First-principles data

Within MACE-MPA-0 (machine-learned potential), monoclinic bismuth antimonate (space group Cm) is found to have a lowest optical-branch frequency at the BZ center (negative for an imaginary mode) of 98.46 1/cm.
NaMgBO3 (space group P-1) was studied in mTASK, where its m_e* equals 0.50 m_0.
Within HSE06, Mg2Sc2Ni (space group I4/mmm) (+1% biaxial strain in the (001) plane) is found to have a near-Fermi-level density of states (DOS, window half-width ≈ 0.2 eV) of 0.387 states/eV per atom.
rhombohedral cadmium magnesium selenide Cd2Mg5Se7 (space group R3m) was studied in mTASK, where its directionally averaged hole effective mass (harmonic mean) equals 0.591 m_0.
tetragonal cesium cadmium phosphide CsCd4P3 (space group P4/mmm) was studied in PBEsol (remark: without LO-TO splitting), where its ω_max(Γ) equals 263 1/cm.
In the lab, unstrained Fe3Al (Fm-3m) shows a band gap of 0 eV (metallic, no gap). Fe3Al (space group Fm-3m) (+1.2% biaxial strain in the (111) plane) was studied in LDA, where its calculated VBM–CBM gap equals 0.00 eV.
half-Heusler TiPtGe (space group F-43m) (+2% uniaxial strain along [001]) was studied in r2SCAN, where its volume per atom equals 17.6 Å3/atom.
Within PBEsol, tetragonal HfPt2Au intermetallic (space group I4/mmm) (-1% biaxial strain in the (001) plane) (remark: without LO-TO splitting) is found to have an ω_max(Γ) of 156 1/cm.
tetragonal cesium sodium magnesium phosphide CsNaMg2P2 (space group P4mm) was studied in PBEsol, where its elastic-constant Debye temperature T_D equals 241.7 K.
Within HSE06, hexagonal Nb5In intermetallic (space group P-62m) is found to have a volume per atom of 18.7 Å3/atom.
IrPdSi2 (space group Pmn21) was studied in PBEsol, where its elastic-constant Debye temperature T_D equals 424.0 K.
Within PET-OMat-S (machine-learned potential), tetragonal Al4GaN2P3 (space group I-4m2) is found to have a Voigt–Reuss–Hill shear modulus of 57.99 GPa, a VRH Young's modulus of 147.3 GPa, a C11 of 197.3 GPa, a C12 of 51.47 GPa, a C13 of 85.49 GPa and a C33 of 129.8 GPa.
In the lab, unstrained LiCoO2 (R-3m) shows a volume of 8.04 Å³/atom (298 K, diffraction). layered LiCoO2 (space group R-3m) (+2.4% uniaxial strain along [1-100]) was studied in PBEsol, where its volume per atom equals 8.0 Å3/atom.
Within GW (G₀W₀@HSE06), trigonal magnesium cadmium zinc telluride Mg2CdZn3Te6 (space group P3m1) (+1.6% biaxial strain in the (0001) plane) is found to have a calculated VBM–CBM gap of 2.48 eV.
Within r2SCAN, tetragonal strontium lithium aluminum silicide Sr2Li3Al4Si (space group P-4m2) is found to have a crystal density of 2.525 g/cm3, a ⟨d_NN⟩ of 2.796 Å, an a-axis length of 4.253 Å, a lattice constant c of 12.08 Å and an average distance from the Li site to its first coordination shell of 2.708 Å.
Within PBEsol+DMFT, cubic manganese iridium telluride MnIrTe (space group F-43m) is found to have a largest long-lived d-shell local moment in the paramagnetic state of 3.804 μB and a largest instantaneous d-shell magnetic moment of 3.921 μB.
ZrZnAlIn (space group Pmmm) was studied in PET-OMat-S (machine-learned potential), where its volume per atom equals 18.8 Å3/atom.
Within PBEsol, orthorhombic hafnium palladium silicide HfPdSi (space group Pnma) is found to have a Voigt–Reuss–Hill shear modulus of 102.0 GPa, a VRH Young's modulus of 258.7 GPa, a Poisson's ratio ν_H in the Hill approximation of 0.268, a longitudinal sound speed in the polycrystalline material of 5.406 km/s, a S-wave velocity of the polycrystalline material of 3.044 km/s and an elastic-constant Debye temperature T_D of 402.3 K.
Within PBEsol, Li6AsO5I (space group F-43m) is found to have a static dielectric constant κ of 8.3.
Within HSE06, trigonal beryllium zinc telluride BeZnTe2 (space group P3m1) (-1.5% biaxial strain in the (0001) plane) is found to have a calculated direct band gap of 2.817 eV.
Within r2SCAN, trigonal NaGeO6I (space group P312) (-3% biaxial strain in the (0001) plane) is found to have an energy difference ΔE with respect to the unstrained lattice of 24.98 meV atom⁻¹ and a direction-averaged in-plane stress σ_ip (positive for tension) of -11.04 GPa.
Within PET-OMat-S+D3(BJ) (machine-learned potential), rhombohedral magnesium cadmium mercury selenide Mg2CdHg4Se7 (space group R3m) is found to have an E_f of -0.51 eV/atom.
TaSiP (space group P4/nmm) was studied in LDA, where its E_f equals -0.72 eV/atom.
Pt7Ag (space group Fm-3m) was studied in r2SCAN, where its intrinsic resistivity at 300 K equals 11.6 micro-ohm cm.
orthorhombic Ga3InPSbAs2 (space group Pmm2) was studied in r2SCAN, where its m_e* equals 0.05 m_0.
tetragonal lithium indium gallium selenide Li2InGaSe4 (space group I-4) (+2% uniaxial strain along [001]) was studied in r2SCAN, where its average strain perpendicular to the loading direction equals -0.833 %.
trigonal Mg4Hg2S3Se3 (space group P3m1) was studied in SevenNet-0 (machine-learned potential) (remark: without LO-TO splitting), where its ω_max(Γ) equals 331 1/cm.
tetragonal ScBa2O3F (space group P4/nmm) (on the lattice of Ba2YO3F) was studied in PBEsol, where its lowest optical-branch frequency at the BZ center (negative for an imaginary mode) equals 32.47 1/cm, its average ε_∞ equals 3.810, its zero-frequency electronic refractive index (directional average) equals 1.952 and its n_e − n_o equals -0.063.
Within r2SCAN, tetragonal silver cadmium vanadium telluride Ag2CdVTe4 (space group I-42m) (-1.5% uniaxial strain along [001]) is found to have a near-Fermi-level density of states (DOS, window half-width ≈ 0.2 eV) of 0.396 states/eV per atom, a spin polarization ratio near the Fermi energy of 82.94 %, a largest on-site spin moment of 1.615 μB, an energy difference ΔE with respect to the unstrained lattice of 0.355 meV atom⁻¹ and a σ (uniaxial, tension positive) of -0.235 GPa.
Within LDA, Cd2SiSeS3 (space group P1) (remark: doubtful: it includes the strain energy of another functional's geometry) is found to have an E_f of -0.64 eV/atom.
CdTlPSe (space group R3m) was studied in PBEsol, where its Voigt–Reuss–Hill shear modulus equals 20.10 GPa, its VRH Young's modulus equals 53.56 GPa, its C11 equals 86.72 GPa, its C12 equals 39.68 GPa, its C13 equals 33.56 GPa and its C33 equals 91.93 GPa.
Experiment gives ZnCO3 (R-3c) a volume of 9.39 Å³/atom (diffraction). Within r2SCAN, smithsonite (zinc(II) carbonate) (space group R-3c) is found to have a volume per atom of 9.4 Å3/atom.